At the WC level, Hf3GeO8 in I-42m (remark: doubtful: it includes the strain energy of another functional's geometry) shows a ΔE_f of -3.21 eV atom⁻¹.
According to HSE06, LiZn2GaS4 in I-42m has a ΔE_f of -1.04 eV atom⁻¹.
At the WC level, NiHf in R-3m (remark: doubtful: it includes the strain energy of another functional's geometry) shows a ΔE_f of -0.15 eV atom⁻¹. When NiHf (Cmcm) is measured, the formation enthalpy is -96.6 kJ/mol (298 K, direct synthesis calorimetry).
At the MACE-MPA-0 (machine-learned potential) level, Sr3RuO6 in C2/m shows a ΔE_f of -2.26 eV atom⁻¹.
According to PBEsol, Na5BiO5 in C2/m has a ΔE_f of -1.40 eV atom⁻¹.
According to r2SCAN+SOC, La5CSe4 in I4 has a ΔE_f of -1.86 eV atom⁻¹.
At the HSE06 level, PbCd2SSe2 in Imm2 shows a ΔE_f of -0.61 eV atom⁻¹.
According to r2SCAN, CaCu4P2 in R-3m has a ΔE_f of -0.48 eV atom⁻¹.
At the rev-vdW-DF2 level, Zn3S2Se in R3m (remark: doubtful: it includes the strain energy of another functional's geometry) shows a ΔE_f of -0.83 eV atom⁻¹.
At the PBEsol level, Ti3Pt3Si2Ge in P-6 shows a ΔE_f of -0.97 eV atom⁻¹.
At the PBEsol level, NiPtSe2 in Pnnm shows a ΔE_f of -0.16 eV atom⁻¹.
At the LDA level, In5C3N in P63mc (remark: doubtful: it includes the strain energy of another functional's geometry) shows a ΔE_f of 0.76 eV atom⁻¹.
At the HSE06 level, GaAl3AsSb3 in P3m1 (remark: doubtful: it includes the strain energy of another functional's geometry) shows a ΔE_f of -0.30 eV atom⁻¹.
According to rev-vdW-DF2, HfNb3Si2Ge2 in Pm has a ΔE_f of -0.46 eV atom⁻¹.
At the HSE06 level, Hf3MoS5Te3 in P3m1 (remark: doubtful: it includes the strain energy of another functional's geometry) shows a ΔE_f of -1.13 eV atom⁻¹.
At the r2SCAN+D4 level, BaSrCuAsO in Cm shows a ΔE_f of -1.60 eV atom⁻¹.
According to r2SCAN, MgS in P3m1 has a ΔE_f of -1.67 eV atom⁻¹. As measured, MgS (Fm-3m) has a formation enthalpy of -346 kJ/mol (298.15 K).
At the MS-B86bl level, MnPdGa2 in P4/mmm (remark: not the ground state; doubtful: it includes the strain energy of another functional's geometry) shows a ΔE_f of -0.42 eV atom⁻¹.
At the r2SCAN level, LuScP2 in R-3m shows a ΔE_f of -1.74 eV atom⁻¹.
According to SevenNet-l3i5 (machine-learned potential), Pb5SnS3Te3 in P3m1 has a ΔE_f of -0.44 eV atom⁻¹.
According to PET-MAD-S 1.6 (machine-learned potential), InCdGaF6 in P312 has a ΔE_f of -2.52 eV atom⁻¹.
At the LAK level, Ti3MoSi4 in Pm (remark: doubtful: it includes the strain energy of another functional's geometry) shows a ΔE_f of -0.59 eV atom⁻¹.
According to r2SCAN, Ni3AgCu2Au2 in R3m has a ΔE_f of 0.14 eV atom⁻¹.
At the r2SCAN level, Co2Pt3Ni2 in I4mm shows a ΔE_f of -0.08 eV atom⁻¹.